Computed values

[DFT (PBE)] Li3(SO4)Br [R3m]: net magnetic moment μ = 0.00 μ_B/atom
[DFT (r2SCAN)] tetragonal Cd5 F5 K2 Na3 O5 [P4mm]: net magnetic moment μ = 0.00 μ_B/atom
[DFT (PBE)] cubic Sc-Ir-Zn compound ScIrZn2 [Fm-3m]: net magnetic moment μ = 0.00 μ_B/atom
[DFT (PBE)] LaSnP2 [P4/nmm]: net magnetic moment μ = 0.00 μ_B/atom
[r2SCAN+rVV10] cubic Cs-K-Bi compound CsK2Bi [F-43m]: net magnetic moment μ = 0.00 μ_B/atom
[DFT (PBE)] orthorhombic Sr-Al-Sn compound Sr3Al2Sn2 [Immm]: net magnetic moment μ = 0.00 μ_B/atom
[DFT (r2SCAN)] orthorhombic KCu2VS4 (potassium copper vanadium sulfide) [Ama2]: net magnetic moment μ = 0.00 μ_B/atom
[DFT (PBE)] orthorhombic BaZn2P2 (barium zinc phosphide) [Pnma]: net magnetic moment μ = 0.00 μ_B/atom
[DFT (r2SCAN)] hexagonal Zr5OsSb3 (zirconium osmium antimonide) [P63/mcm]: net magnetic moment μ = 0.00 μ_B/atom
[DFT (r2SCAN)] KAuBr2 [Pa-3]: net magnetic moment μ = 0.00 μ_B/atom
[DFT (r2SCAN)] monoclinic C4 O1 Zr5 [C2/m]: net magnetic moment μ = 0.00 μ_B/atom
[DFT (r2SCAN)] hexagonal Y2Co7B3 (yttrium cobalt boride) [P6/mmm] (remark: the magnetic order is undecided): net magnetic moment μ = 0.47 μ_B/atom [measured: saturation moment per atom = 0.1767 μB (polycrystal, 4.2 K, magnetisation to 9 T)]
[r2SCAN+rVV10] orthorhombic LiEuCl3 (lithium europium chloride) [Cmcm] (remark: the magnetic order is undecided): net magnetic moment μ = 1.40 μ_B/atom
[DFT (PBE)] cubic silver hexafluoroantimonate(V) [Fm-3m]: net magnetic moment μ = 0.00 μ_B/atom
[r2SCAN+rVV10] orthorhombic Br2 I1 V1 [Cmcm] (remark: the magnetic order is undecided): net magnetic moment μ = 0.50 μ_B/atom
[r2SCAN+U+rVV10] cubic CsFeTiO4 (cesium iron titanium oxide) [F-43m]: net magnetic moment μ = 0.00 μ_B/atom
[DFT (PBE)] triclinic sodium aluminum hydride [P-1]: net magnetic moment μ = 0.00 μ_B/atom
[hybrid DFT (HSE06)] orthorhombic strontium tantalum oxynitride [Ima2]: net magnetic moment μ = 0.00 μ_B/atom
[DFT (PBE)] CsSnCl3 [P21/c]: net magnetic moment μ = 0.00 μ_B/atom
[r2SCAN+rVV10] hexagonal RbYS2 (rubidium yttrium sulfide) [P63/mmc]: net magnetic moment μ = 0.00 μ_B/atom
[DFT (r2SCAN)] monoclinic H3 In3 Si1 Te3 [Cm]: net magnetic moment μ = 0.00 μ_B/atom
[DFT (PBE)] MnHfO3 [R-3]: net magnetic moment μ = 0.00 μ_B/atom
[r2SCAN+rVV10] hexagonal K2NiCl6 (potassium nickel chloride) [P63mc]: net magnetic moment μ = 0.00 μ_B/atom
[r2SCAN+rVV10] trigonal CuScS2 (copper scandium sulfide) [P3m1]: net magnetic moment μ = 0.00 μ_B/atom
[PBE+U] monoclinic LiMn2F6 (lithium manganese fluoride) [Pc]: net magnetic moment μ = 1.00 μ_B/atom
[r2SCAN+rVV10] KBeP [C2/m]: net magnetic moment μ = 0.00 μ_B/atom
[r2SCAN+U+rVV10] tetragonal FeMoCl4 (iron molybdenum chloride) [P-42c]: net magnetic moment μ = 0.00 μ_B/atom
[hybrid DFT (HSE06)] monoclinic Cl1 H1 Hf1 O2 [P21/m]: net magnetic moment μ = 0.00 μ_B/atom
[DFT (r2SCAN)] trigonal C1 P1 Ti1 V1 [P-3m1]: net magnetic moment μ = 0.00 μ_B/atom
[r2SCAN+rVV10] Hg2SnSe4 [I-4]: net magnetic moment μ = 0.00 μ_B/atom
[hybrid DFT (HSE06)] rhombohedral NaCuNiF6 (sodium copper nickel fluoride) [R3]: net magnetic moment μ = 0.00 μ_B/atom
[r2SCAN+U] triclinic K8Ni2Mo3O16 (potassium nickel molybdenum oxide) [P1] (remark: the magnetic order is undecided): net magnetic moment μ = 0.07 μ_B/atom